| Formula | Symmetry | System | Theory | Remark | Result | measured |
|---|---|---|---|---|---|---|
| SrN6 | #11 | - | r2SCAN | - | electron effective mass 1.47 m0 | - |
| SnPb2TeO4Br2 | Amm2 | -1.2% biaxial strain in the (100) plane | r2SCANh | - | computed energy gap 2.28 eV | - |
| ZrAuAg | #107 | - | HSE06 | - | E_f -0.34 eV atom⁻¹ | - |
| AgAlSiO4 | #82 | - | r2SCAN | - | electron effective mass 0.46 m0 | - |
| LiGaC | #194 | - | r2SCAN | - | directional harmonic mean hole mass ⟨1/mh*⟩⁻¹ 0.338 m0 | - |
| IrCoRhAl4 | #38 | +2% (001) biaxial strain | BEEF-vdW | - | DOS near EF (about ±0.2 eV) 0.488 states/eV per atom; energy relative to the unstrained structure 10.96 meV per atom; mean in-plane stress σ∥ (positive = tensile) 5.822 GPa | - |
| Cu3AsSe4 | #215 | uniaxial [001] strain of -1% | r2SCAN | - | mass per unit volume 5.636 g cm⁻³; average nearest-neighbour interatomic distance 2.393 Å; shortest As–neighbor distance in the first coordination shell 2.481 Å; maximum first-shell bond length around arsenic 2.481 Å; mean lateral strain ε_lat 0.400 % | unstrained Cu3AsSe4 (sphalerite): density 5.61 g/cm³ (experimental) |
| Ca2NCl | #166 | +4.5% shear deformation between [1-100] and [11-20] | PBEsol | doubtful | electron effective mass 0.56 m0 | - |
| ordered Hg0.6Mg0.4Te | #166 | - | PBEsol | doubtful: the k-mesh, or the interpolation on it, may be too coarse | DOS near EF (about ±0.2 eV) 0.469 states/eV per atom | - |
| chalcopyrite CuGaS2 | - | - | r2SCAN | - | atomic volume 18.6 A^3/atom | volume 18.75 Å³/atom (diffraction) |
| HfZr3Pb2As2 | #156 | constrained to the HfZr3Sb2As2 lattice | HSEsol | - | computed energy gap 0.00 eV | - |
| KRb3Li4Te4 | I4mm | - | r2SCAN | doubtful | directional harmonic mean hole mass ⟨1/mh*⟩⁻¹ 0.855 m0 | - |